Experimentally, Cr3B4 (Immm) has a = 2.949, b = 2.992 Å (powder, X-ray diffraction, on the paper's own axes).
Q: What does vdW-DF3-opt2 give for Cr3B4 (space group Immm)?
A: The unit cell dimension a is 2.929 angstrom, the b-axis lattice constant is 2.906 angstrom and the lattice constant c is 12.972 angstrom.

As measured, SiAs2 (Pa-3) has a volume of 18.21 Å³/atom (diffraction).
Q: What does r²SCAN give for pyrite-type SiAs2 (space group Pa-3)?
A: The average volume per atom is 18.5 Å³/atom.

Q: What does r2SCAN+rVV10 give for BaFeF4 (space group Cmc21) (remark: in its own antiferromagnetic order)?
A: The net magnetic moment μ is 0.00 μ_B/atom.

Q: What does revPBE+D3 give for hcp Y?
A: The spin moment per Y atom is 0.00 μ_B.

Q: What does revPBE+D3 give for CeRhAs (space group Pnma)?
A: The rigidity modulus μ of the isotropic aggregate is 51.7 GPa, the E_iso is 137 GPa, the isotropic transverse contraction ratio is 0.327, the elastic constant C11 is 144 GPa, the elastic constant C12 is 80.9 GPa and the elastic constant C13 is 98.7 GPa.

As measured, KF (Fm-3m) has a refractive index of 1.38 (cubic, single crystal, at 300 nm, 298 K).
Q: What does r2SCAN with independent particles and HSE06's gap, at 589 nm give for B1 KF (using the r²SCAN-relaxed structure)?
A: The index of refraction (n) is 1.40 and the Δn is 0.000.

Experiment gives CoSi2 (Fm-3m) a volume of 12.87 Å³/atom (diffraction).
Task: estimate the optB86b-vdW result for fluorite-type CoSi2 (space group Fm-3m).
Answer: average volume per atom 12.7 Å³/atom

When CaAl2Si2O7(OH)2·H2O (Cmcm) is measured, the volume is 8.88 Å³/atom (295 K, diffraction).
Q: What does rVV10 give for CaAl2Si2O7(OH)2·H2O (space group Cmcm)?
A: The average volume per atom is 9.1 Å³/atom.